{"formula": "monoclinic LiAuP2", "sg": "No. 12", "xc": "r²SCAN+SOC", "m_h* (harmonic average over directions) [m_e]": 0.300}
{"formula": "trigonal zinc monosulfide (ZnS)", "sg": "No. 156", "case": "substitutional I impurity at the S site (site 6 of 8), substituted fraction x = 1/24", "xc": "DFT-PBEsol", "substitution energy E_sub [eV]": 2.65}
{"formula": "orthorhombic LaAu2", "sg": "No. 74", "case": "(110) surface, 7.8 Å slab", "xc": "DFT-r2SCAN", "D(E) averaged from about 0.2 eV below to about 0.2 eV above E_F [states/eV per atom]": 0.737}
{"formula": "BaAuGa2", "case": "film, in (001) orientation,, film thickness ~14 Å, plane indexed on the ordered lattice, Cd replacing the outermost Ga atoms", "xc": "DFT-PBEsol", "mean nearest-neighbour distance [Å]": 2.816, "thickness between the outermost atoms [Å]": 13.87, "distance from a substituted site to the nearest host atom in the film [Å]": 2.753}
{"formula": "Rh4NiSi2", "sg": "R-3m", "xc": "DFT-PBEsol", "remark": "without LO-TO splitting", "highest-frequency Γ mode without LO–TO splitting [cm-1]": 336}
{"formula": "tetragonal ZnGa3Al12", "sg": "No. 123", "xc": "DFT-PBEsol", "D(E) averaged from about 0.4 eV below to about 0.4 eV above E_F [states/eV per atom]": 0.365}
{"formula": "tetragonal La2VIr4Si3", "sg": "No. 115", "case": "neutral interstitial Ir, 30-atom simulation cell", "xc": "DFT-r2SCAN", "greatest distance moved by any host atom [Å]": 0.544}
{"formula": "tetragonal Mg2RhAu", "sg": "No. 123", "case": "neutral Rh vacancy, 32-atom simulation cell", "xc": "DFT-PBEsol", "D(E) averaged from about 0.4 eV below to about 0.4 eV above E_F [states/eV per atom]": 0.310}
{"formula": "hexagonal GaTe", "sg": "P63/mmc", "expt.": "GaTe (P63/mmc): smallest direct gap 1.45 eV (film, optical transmission)", "xc": "DFT-r2SCAN", "calculated widest gap in the density of states around E_F [eV]": 0.552, "calculated energy of the lowest unoccupied state relative to the highest occupied state [eV]": 0.552}
{"formula": "monoclinic RbK2SnSb3", "sg": "No. 8", "case": "(010) surface, 4.3 Å slab", "xc": "DFT-PBEsol", "surface energy [J/m2]": 0.33}
{"formula": "rhombohedral KBiTe2", "sg": "No. 166", "xc": "DFT-HSE06", "remark": "doubtful: it includes the strain energy of another functional's geometry", "E_f [eV/atom]": -0.68}
{"formula": "Sr4In2Au6SnGe7", "sg": "I-42m", "xc": "DFT-PBEsol", "E_f [eV/atom]": -0.51}
{"formula": "monoclinic TiPtSe3Te", "sg": "No. 8", "xc": "r²SCAN+D3(BJ)", "lattice parameter along the a axis [Å]": 13.95, "unit-cell edge length b [Å]": 3.646, "c-axis lattice parameter [Å]": 6.144, "ρ_calc [g/cm3]": 7.188, "mean nearest-neighbour distance [Å]": 2.504, "average distance from Ti to its 8 nearest neighbors [Å]": 2.753}
{"formula": "trigonal Ta2TiSi2C5", "sg": "No. 156", "case": "substitutional B impurity at the C site (next to 4 Si), substituted fraction x = 1/15", "xc": "DFT-HSE06", "substitution energy E_sub [eV]": 0.78}
{"formula": "monoclinic Hf2TiSe2Te4", "sg": "No. 12", "case": "two-dimensional structure, 1 ML", "xc": "DFT-r2SCAN", "work function [eV]": 5.01}
{"formula": "monoclinic lanthanum monosilicate", "case": "substitutional Nb impurity at the Si site, substituted fraction x = 1/4", "xc": "r²SCAN+rVV10", "remark": "doubtful: it includes the strain energy of another functional's geometry", "substitution energy E_sub [eV]": 2.67}
{"formula": "trigonal Ga6As5Sb", "sg": "No. 156", "case": "neutral As vacancy (site 5 of 5), 36-atom simulation cell", "xc": "DFT-PBEsol", "calculated energy of the lowest unoccupied state relative to the highest occupied state [eV]": 0.000}
{"formula": "trigonal ordered Cd0.875Hg0.125S0.75Se0.25", "sg": "No. 156", "case": "substitutional P impurity at the Se site (next to 4 Cd), substituted fraction x = 1/6", "xc": "DFT-PBEsol", "calculated energy of the lowest unoccupied state relative to the highest occupied state [eV]": 0.000}
{"formula": "monoclinic ordered Si3.5Ge2.5C", "sg": "No. 5", "xc": "DFT (LDA)", "calculated widest gap in the density of states around E_F [eV]": 0.414, "calculated energy of the lowest unoccupied state relative to the highest occupied state [eV]": 0.414}
{"formula": "triclinic CuNbO3", "sg": "No. 2", "case": "(010) surface, 13.5 Å slab", "xc": "DFT-HSE06", "CBM depth below vacuum [eV]": 3.75}
{"formula": "monoclinic TlInSe", "sg": "No. 12", "case": "(100) surface, 5.4 Å slab", "xc": "PET-OMat-S (machine-learned potential)", "surface energy [J/m2]": 0.11}
{"formula": "tetragonal Sc2HfIn3", "sg": "No. 123", "case": "(101) surface, 6.1 Å slab", "xc": "rev-vdW-DF2", "D(E) averaged from about 0.2 eV below to about 0.2 eV above E_F [states/eV per atom]": 0.979}
{"formula": "D019 WIr3", "sg": "No. 194", "case": "substitutional Au impurity at the Ir site, substituted fraction x = 1/18", "xc": "DFT-r2SCAN", "substitution energy E_sub [eV]": 1.95}
{"formula": "tetragonal Ti3Nb2", "sg": "No. 139", "case": "neutral Ti vacancy (next to 5 Nb and 5 Ti), Nb-rich limit, 25-atom supercell", "xc": "DFT-HSE06", "remark": "doubtful: it includes the strain energy of another functional's geometry", "formation energy [eV]": 1.31}